Calculations on CuSeO3 (space group P-1, #2) (at 8 GPa) with HSE06+D3(BJ) (remark: not the ground state) yield a net magnetic moment of 0.20 μB/atom. In experiments on CuSeO3 (Pnma) at ambient pressure, the saturation moment per atom is 0.16 μB (powder, SQUID magnetometry in 1 T).
Calculations on Cd2MnI5Cl (space group Cm, #8) with LDA+U yield a net magnetic moment of 0.56 μB/atom.
With PBEsol, we obtain for CuBi2MnO6 (space group C2/m, #12) (remark: not the ground state) a net magnetic moment of 0.39 μB/atom.
Calculations on Rh3NiGa2 (space group Cmmm) with HISS yield a net magnetic moment of 0.32 μB/atom.
Calculations on CrWMo2Pt8 (space group I4/mmm, #139) with PBEsol+SOC yield a net magnetic moment of 0.07 μB/atom.
Calculations on ordered Y2Co2In0.5Ga0.5 (space group C2/m, #12) with PBEsol yield a net magnetic moment of 0.08 μB/atom.
With PBEsol, we obtain for FeNi7 (space group Fm-3m, #225) (on the lattice of FePd7) a net magnetic moment of 1.02 μB/atom.
Calculations on Mo2Ru3Ni (space group P-6m2, #187) (+4.5% shear strain between [11-20] and [1-100]) with r²SCAN yield a net magnetic moment of 0.14 μB/atom.
Calculations on ordered CuAl1.5Ga0.5O4 (space group R-3m, #166) with PBEsol yield a net magnetic moment of 0.14 μB/atom.
Calculations on Ti4Co3Cu (space group Pmmm, #47) with vdW-DF2 yield a net magnetic moment of 0.23 μB/atom.
Calculations on EuIr2Ge2 (space group I4/mmm, #139) with PBEsol yield a net magnetic moment of 1.37 μB/atom.
With r²SCAN, we obtain for TiCu (space group Pmma) a net magnetic moment of 0.41 μB/atom.
Calculations on Cd2MnSe3 (space group P6_3mc, #186) with PBEsol (remark: not the ground state) yield a net magnetic moment of 0.83 μB/atom.
With HSE06, we obtain for Rb2MnCl4Br2 (space group I4/mmm) a net magnetic moment of 0.33 μB/atom.
Calculations on Fe2Ga2Ge (space group P-3m1, #164) with LDA (remark: not the ground state) yield a net magnetic moment of 0.60 μB/atom.
Calculations on HfCrSi2C4 (space group P3m1, #156) (on the lattice of HfTaSi2C4) with rMS-RPBEl yield a net magnetic moment of 0.25 μB/atom.